Calculated properties

| Crystal | Symmetry | System | lab value | Theory | Remark | Result |
|---|---|---|---|---|---|---|
| GeSi4 | No. 160 | +2% [0001] uniaxial strain | - | PBE | - | mean transverse strain -0.301 % |
| Ta2Se5 | Cmmm | - | - | MS2 | - | density of states within about 0.2 eV of the Fermi level 0.586 states/eV per atom |
| hafnium titanate | No. 125 | -2.4% biaxial strain in (001), no Poisson relaxation | - | SevenNet-0 (machine-learned potential) | - | energy relative to the unstrained cell 20.14 meV/atom; mean in-plane stress, positive in tension -13.33 GPa |
| CdMnSeTe | No. 8 | - | - | PBEsol | - | lattice constant a 7.398 Å; lattice constant b 4.348 Å; lattice constant c 7.526 Å; density 5.426 g/cm³; mean distance to the nearest neighbour 2.555 Å; β of the conventional cell 109.0 ° |
| Nb2AlC MAX phase | - | using the Nb2GaC cell parameters | unstrained Nb2AlC (P63/mmc): bulk modulus = 165 GPa (polycrystal, ultrasonic speeds of sound) | PET-OMat-S (machine-learned potential) | - | bulk modulus 167 GPa |
| SrBi2O6 | No. 162 | -1.5% [0001] uniaxial strain | unstrained SrBi2O6 (P-31m): volume = 15.77 Å³/atom (diffraction) | PBEsol | - | volume 15.9 Å³/atom |
| CSi2O6 | No. 5 | - | - | vdW-DF-C09 | - | lowest optical phonon at the zone centre (negative if imaginary) 134.9 cm⁻¹ |
| GeSi5 | No. 12 | - | - | MACE-MPA-0 (machine-learned potential) | - | volume 21.0 Å³/atom |
| InScMn2O6 | No. 164 | spin-restricted | - | PBE | doubtful: it includes the strain energy of another functional's geometry | energy relative to the ferromagnetic start 1523 meV per Mn atom |
| AuVO2 | No. 166 | spin-restricted | - | PBEsol | - | density of states within about 0.4 eV of the Fermi level 0.679 states/eV per atom |
| Cd2Si2As3Cl3 | No. 8 | - | - | rev-vdW-DF2 | - | formation energy -0.37 eV/atom |
| SrMgTi2O6 | No. 121 | - | - | PBEsol | - | volume 10.9 Å³/atom |
| InSbSeTe2 | R3m | on the lattice of BiSbSeTe2 | - | LDA | doubtful: the gap is so narrow that the bands may be crossed or inverted | calculated smallest direct gap 0.190 eV |
| ZrMoN2 | No. 166 | (10-10)-plane biaxial strain: +0.75% | - | PBE | - | density of states within about 0.2 eV of the Fermi level 0.545 states/eV per atom; mean Fermi velocity 4.768 10⁵ m/s; mean in-plane stress, positive in tension 2.784 GPa |
| LuTaO4 | Cmmm | - | - | PBE | - | calculated smallest direct gap 2.754 eV |
| B2 ErZn | Pm-3m | - | - | revPBE | doubtful | density of states within about 0.2 eV of the Fermi level 7.957 states/eV per atom; mean Fermi velocity 0.481 10⁵ m/s; spin polarisation near the Fermi level -92.36 % |
| MnFeNi6 | No. 123 | - | - | TPSS | - | magnetic moment 1.24 μB/atom |
| Ti4CN2 | No. 139 | - | - | PBE | - | density of states within about 0.2 eV of the Fermi level 0.617 states/eV per atom |
| TiMoAlC | No. 187 | - | - | LAK | doubtful: it includes the strain energy of another functional's geometry | formation energy -0.50 eV/atom |
| MnVNP | Cc | +1.6% biaxial strain in the (001) plane, other dimensions held | - | PBEsol | - | mean in-plane stress, positive in tension 6.080 GPa |
| HgZnSe2 | No. 156 | +2.4% [1-100] uniaxial strain | - | Stillinger-Weber (force field) | - | energy relative to the unstrained cell 3.247 meV/atom; uniaxial stress, positive in tension 1.729 GPa |
| Zr3VC2N2 | R3m | - | - | optB86b-vdW | - | density of states within about 0.2 eV of the Fermi level 0.367 states/eV per atom |
| Au3Ag4In5 | Cm | -2.25% biaxial strain in the (010) plane | - | PBEsol+D3(BJ) | - | density of states within about 0.4 eV of the Fermi level 0.291 states/eV per atom |
| LuYAl2O6 | No. 123 | using the LaYAl2O6 cell parameters | - | optB88-vdW | - | hole mass (harmonic mean over directions) 0.770 m_e |
| tungsten telluride | - | nanosheet | - | HSE06@PBE | doubtful: the step to a band edge, which was taken from another method's bands, may not hold here | calculated smallest direct gap 1.770 eV |
| Ti6GaSb | P-6m2 | at 7.5 GPa | - | PBE | - | volume 16.2 Å³/atom |
| niobium metal | No. 229 | - | - | r²SCAN | - | density of states within about 0.2 eV of the Fermi level 1.450 states/eV per atom; mean Fermi velocity 5.860 10⁵ m/s |
| FeNiB2 | P21/m | - | - | rVV10 | - | density of states within about 0.2 eV of the Fermi level 0.391 states/eV per atom |
| V4Ru3Cu9 | P-6m2 | - | - | PBE | - | lattice constant a 5.362 Å; lattice constant c 8.413 Å |
| Nb3AsP2 | No. 8 | (001)-plane biaxial strain: +0.75% | - | PBE | - | volume 16.7 Å³/atom |
| InGa2Al3As6 | No. 157 | - | - | r2SCAN+D3(BJ) | - | volume 23.3 Å³/atom |
| AlGa3Bi4 | No. 215 | - | - | PBEsol | - | bulk modulus 42 GPa |